First-principles data

HSE06 run on CaTaIr2Al (#119), at the lattice parameters of CaZrIr2Al finished: theoretical band-gap energy = 0.0 eV
HSE06 run on Ca6PtAg (#38), uniaxial strain ε = +1.5% along [010] finished: theoretical band-gap energy = 0.0 eV
PBEsol run on Ti3AlN2 MAX phase, at the lattice parameters of Ti3GaN2 finished: theoretical band-gap energy = 0.0 eV
HSE06 run on CuAl3P2Se2 (P-4m2), on the lattice of CuGa3P2Se2 finished: theoretical band-gap energy = 1.9 eV
GW (G0W0@r²SCAN) run on ScAlN2 (#156), -2.25% uniaxial deformation along [11-20], cell otherwise fixed finished: theoretical band-gap energy = 4.6 eV
HSE06+D3 run on beta-InSe (P63/mmc) finished: theoretical band-gap energy = 1.3 eV [experiment: band gap = 1.34 eV (as the energy of the lowest free exciton, at 17 K, by optical absorption, on a single crystal)]
SG4 run on AlB4P3As2 (#160) finished: theoretical band-gap energy = 0.0 eV
HSE06 run on orthorhombic tridymite (SiO2) (C2221), -2% biaxial strain in the (100) plane finished: theoretical band-gap energy = 7.5 eV [experiment: unstrained SiO2 (quartz, P3121): band gap = 9.0 eV (approximate)]
HSE06 run on Mg2PAt (#122) finished: theoretical band-gap energy = 2.4 eV
r²SCAN+SOC run on BaCaSnBi (#47) finished: theoretical band-gap energy = 0.0 eV
r²SCAN0 run on Si7Sn (I-42m) finished: theoretical band-gap energy = 1.7 eV
PBEsol run on HgAlTlSnBr4 (#8) finished: theoretical band-gap energy = 0.5 eV
OFR2 run on Ti2RhC (P63/mmc), on the lattice of V2RhC finished: theoretical band-gap energy = 0.0 eV
PBE0 run on MgLaAgP2 (#156) finished: theoretical band-gap energy = 1.9 eV
r²SCAN+SOC run on CdGePAs (I212121) finished: theoretical band-gap energy = 0.6 eV
HSE06 run on HfIrBi (#216), at the lattice parameters of HfCoBi finished: theoretical band-gap energy = 1.3 eV